Simulation summary

Task: estimate the PBEsol+D3 result for Zn$_3$Cd$_3$S$_5$Se (P3m1) (uniaxial strain ε = +3% along [11$\bar{2}$0]).
Answer: average electron effective mass 0.12 m_0

Q: What does LDA give for Pb$_4$C$_3$Ge (Cm) (remark: doubtful: it includes the strain energy of another functional's geometry)?
A: The enthalpy of formation is 0.83 eV atom⁻¹.

Q: What does PBE0 give for 2H delafossite cuprous aluminate (+2.4% equibiaxial strain in (0001))?
A: The computed band gap E$_g$ is 4.23 eV.

Q: What does PW91 give for InLi$_2$Si (P6$_3$/mmc) (at 2 GPa)?
A: The computed band gap E$_g$ is 0.00 eV.

Task: estimate the PBEsol result for MoCr$_2$O$_9$ (P4/mmm) (at 5 GPa).
Answer: atomic volume 12.0 Å³ per atom

Task: estimate the PBE+U result for BaB2MnO6 (R-3c).
Answer: maximum site-projected spin moment 3.190 μ_B

Q: What does PBEsol give for CoMnNbSc (P4mm) (lattice fixed to that of ScVMnCo)?
A: The average band velocity magnitude at E$_F$ is 2.820 10⁵ m/s.

In the lab, unstrained Ni3Mn (Pm-3m) shows an ordered moment of 3.2 μB (for Mn, ordered alloy).
Q: What does PBE give for L12 Ni$_3$Mn (Pm$\bar{3}$m) (+2% [111] uniaxial strain, lateral dimensions fixed)?
A: The density of states within about 0.2 eV of the Fermi energy is 0.991 states/eV per atom, the degree of spin polarisation around E$_F$ is -3.36 %, the maximum site-projected spin moment is 3.292 μ_B, the energy relative to the unstrained structure is 4.693 meV per atom and the longitudinal stress in uniaxial tension (+) or compression (−) is 6.386 GPa.

Q: What does r2SCAN give for BiKO$_2$ (R$\bar{3}$m) (at 7.5 GPa)?
A: The relative volume variation is -7.843 %.

Task: estimate the PBEsol result for Ruddlesden–Popper Nb$_2$SrLi$_2$O$_7$ (I4/mmm) (+2% equibiaxial strain in (001)).
Answer: energy relative to the unstrained structure 9.460 meV per atom and avg. in-plane stress (+ = tension) 6.446 GPa

Q: What does SevenNet-0 (machine-learned potential) give for NiCoRuSi$_6$ (I4mm)?
A: The bulk modulus B$_0$ is 155 GPa.

In the lab, TiC (Fm-3m) shows a volume of 10.13 Å³/atom (diffraction).
Q: What does PBE give for rock-salt titanium carbide (Fm$\bar{3}$m)?
A: The atomic volume is 10.2 Å³ per atom.